rhombohedral Ru4Cu3Ag intermetallic [R-3m, no. 166] by DFT-PBE => atomic volume 13.8 Å3/atom
fct iron platinum, (110) facet, 11.4 Å film by DFT-PBEsol => magnetic moment per atom 1.64 μ_B/atom
trigonal K2TiF6 (potassium hexafluorotitanate(IV)) [P-3m1, no. 164], (10-10) facet, 14.8 Å film by DFT (r2SCAN) => IP 7.83 eV
Cu2InAlO4 [R-3m], (11-20) surface, 6.1 Å film by DFT (r2SCAN) => IP 4.62 eV
rhombohedral ordered Hf0.5Zr0.5C [R-3m, no. 166], (10-10) facet, 4.8 Å film by DFT-PBE => vacuum work function 3.88 eV
trigonal ordered In0.5Ga0.5N [P3m1, no. 156], B_Ga, 1 in 9 by HSE06@PBE => calculated largest energy gap near the Fermi level 1.192 eV, calculated energy of the lowest unoccupied state relative to the highest occupied state 1.192 eV; vs measured: In0.5Ga0.5N (alloy, wurtzite, P63mc): band gap 1.75 eV (film, 295 K, optical absorption)
rhombohedral GeBiSbTe4 [R3m, no. 160] by rev-vdW-DF2 => lattice parameter along the a axis 4.314 Å, unit-cell parameter c 41.56 Å
hexagonal ordered Sn0.25Ge0.75 [P6_3mc, no. 186] by DFT-PBEsol => near-Fermi-level density of states (DOS, window half-width ≈ 0.4 eV) 0.106 states/eV per atom
monoclinic ordered AlP0.2As0.8 [Cm, no. 8] by DFT-PBEsol => hole effective mass m_h* harmonically averaged over directions 0.257 m_0
Ga6Te2SSe3, nanosheet by PBEsol+D3 (remark: doubtful) => CBM depth below vacuum 3.91 eV
tetragonal Mg4Cd2P2I5Cl [I4/mmm, no. 139] by PET-OMat-S (machine-learned potential) (remark: doubtful: the cell and its end members may not have kept one structure) => formation energy referenced to the P4/mmm phases of Mg2CdPCl3 and Mg2CdPI3 23.49 meV atom⁻¹
tetragonal GaAl2P3 (gallium aluminum phosphide) [I-4m2, no. 119] by DFT-PBEsol => atomic volume 20.4 Å3/atom